DFT results

Task: estimate the DFT-PBEsol result for copper thallium gallium selenide (Cu$_{2}$TlGaSe$_{4}$) (I-42m, tetragonal) (remark: without LO-TO splitting).
Answer: highest Γ-point phonon frequency 249 1/cm

Q: What does PET-MAD-S 1.6 (machine-learned potential) give for Li$_{5}$H$_{4}$F (R-3m, rhombohedral)?
A: The mean atomic volume is 8 Å³ per atom.

Q: What does HISS+SOC give for magnesium metaphosphate (C2/m, monoclinic) (remark: without LO-TO splitting)?
A: The highest Γ-point phonon frequency is 1338 1/cm.

Q: What does DFT-PBEsol give for ordered Pd$_{2}$Ge$_{0.5}$Si$_{0.5}$ (P4/mmm, tetragonal) (remark: without LO-TO splitting)?
A: The highest Γ-point phonon frequency is 368 1/cm.

Q: What does BLYP give for LaFe2Si2 (I4/mmm)?
A: The mean atomic volume is 17 Å³ per atom.

Task: estimate the DFT-PBEsol result for ordered W$_{0.5}$Mo$_{0.5}$ (Fd-3m, cubic).
Answer: mean atomic volume 16 Å³ per atom

Q: What does WC give for sodium aluminum silicide (NaAlSi) (P-6m2, hexagonal)?
A: The mean atomic volume is 24 Å³ per atom.
In experiments on NaAlSi (P4/nmm), the volume is 21.03 Å³/atom (diffraction).

Task: estimate the DFT (r2SCAN) result for Pb2SSe (I-42d).
Answer: minimum optical phonon frequency ω$_{min}$ at the Γ point (imaginary modes negative) -36.67 1/cm